Computed values

Q: What does PBE give for ordered CdSe0.5Te0.5 (R-3m)?
A: The electronic density of states near the Fermi level (within about 0.2 eV) is 0.299 states/eV per atom and the mean carrier speed at the Fermi energy is 4.748 10⁵ m/s.

Task: estimate the PET-MAD-S 1.6 (machine-learned potential) result for rock-salt ZrN (Fm-3m) (+1.5% biaxial strain in the (001) plane).
Answer: cell volume per atom 12 Å^3/atom
Experiment gives unstrained ZrN (Fm-3m) a volume of 11.99 Å³/atom (diffraction).

Task: estimate the BLYP result for Al5Ga2As7 (C2) (C2 order with 48% unlike pairs).
Answer: reciprocal of the direction-averaged inverse hole effective mass 0.198 m₀

Task: estimate the PBEsol+D3(BJ)-ATM result for ordered In0.5Ga0.5S (P-6m2).
Answer: reciprocal of the direction-averaged inverse hole effective mass 0.315 m₀

Q: What does rev-vdW-DF2 give for Re2VTa (P2/m)?
A: The electronic density of states near the Fermi level (within about 0.2 eV) is 0.590 states/eV per atom and the mean carrier speed at the Fermi energy is 5.484 10⁵ m/s.

Task: estimate the HSE06 result for a 2D sheet of GeSb2Te4 (remark: doubtful: the step to a band edge, which was taken from another method's bands, may not hold here).
Answer: IP 5.0 eV

Task: estimate the PET-OMat-S (machine-learned potential) result for ordered AlP0.375As0.625 (Pm) (-2.4% uniaxial strain along [001]).
Answer: cell volume per atom 22 Å^3/atom

Task: estimate the LDA result for a 2D sheet of InB2N3.
Answer: IP 5.5 eV

Q: What does LDA give for face-centered cubic Ni?
A: The magnetic moment is 0.6 Bohr magnetons per atom.
Experimentally, it has a saturation moment per atom of 0.6 μB (fcc).

Q: What does PBEsol give for In2GaAlSe6 (Cm)?
A: The formation energy is -0.6 eV per atom.

Task: estimate the revPBE result for ScGaO3 (R3c).
Answer: computed minimum direct energy gap 3.738 eV

Q: What does r2SCAN+rVV10 give for PtHfS2Se2 (P2/m) (remark: doubtful: it includes the strain energy of another functional's geometry)?
A: The formation energy is -1.0 eV per atom.

Q: What does PBEsol give for AgRu2Ta (Fm-3m)?
A: The a-axis length is 6.226 Å, the theoretical density is 13.51 g/cm^3, the nearest-neighbor distance averaged over all atoms is 2.696 Å, the shortest Ta nearest-neighbour distance is 2.696 Å and the maximum distance from Ta to its first-shell neighbors is 2.696 Å.

Q: What does r²SCAN give for Cu3Au-type Cu3Pt?
A: The cell volume per atom is 13 Å^3/atom.

Q: What does vdW-DF2 give for ordered InSb0.6As0.4 (I-4m2) (-2.25% biaxial strain in the (001) plane)?
A: The direction-averaged in-plane stress σip (positive for tension) is -1.063 GPa.

Q: What does GFN1-xTB (tight binding) give for ordered Zr0.25Ti0.75O2 (Cmmm) (+1.5% shear strain between [100] and [010]) (remark: doubtful)?
A: The electron band mass is 1.59 m₀.

Q: What does LDA give for TiSiC2 (P3m1) (remark: doubtful)?
A: The reciprocal of the direction-averaged inverse hole effective mass is 0.690 m₀.

Task: estimate the PBEsol result for Zn2MgO3 (P3m1) (-1% biaxial strain in the (0001) plane).
Answer: E_strained − E_unstrained 1.572 meV per atom and direction-averaged in-plane stress σip (positive for tension) -2.123 GPa

Task: estimate the r²SCAN result for TiSnBa2O6 (P4/mmm) (at 6 GPa) (remark: doubtful).
Answer: electron band mass 0.70 m₀

Q: What does PET-OMat-S (machine-learned potential) give for a 2D sheet of CoCl2 (+1.2% biaxial strain in its plane)?
A: The lowest zone-center optical phonon frequency (negative if imaginary) is 142.3 cm^-1.

Task: estimate the GW (G₀W₀@PBE) result for hexagonal CdS (+2.4% biaxial strain in the (0001) plane).
Answer: computed minimum direct energy gap 1.952 eV
When unstrained CdS (hexagonal, P63mc) is measured, the band gap is 2.42 eV.

Task: estimate the optB88-vdW result for Nb4Ta3N7 (I4/mmm) (-2% biaxial strain in the (001) plane).
Answer: electronic density of states near the Fermi level (within about 0.4 eV) 0.445 states/eV per atom

Q: What does PBEsol give for Al2S3 (R-3c) (+3% biaxial strain in the (0001) plane)?
A: The computed VBM–CBM gap is 2.4 eV.
In the lab, unstrained Al2S3 (wurtzite) shows a band gap of 4.1 eV (298 K).

Task: estimate the AM05 result for HgSiN2 (P3m1) (at 10 GPa) (remark: doubtful).
Answer: electronic density of states near the Fermi level (within about 0.2 eV) 0.075 states/eV per atom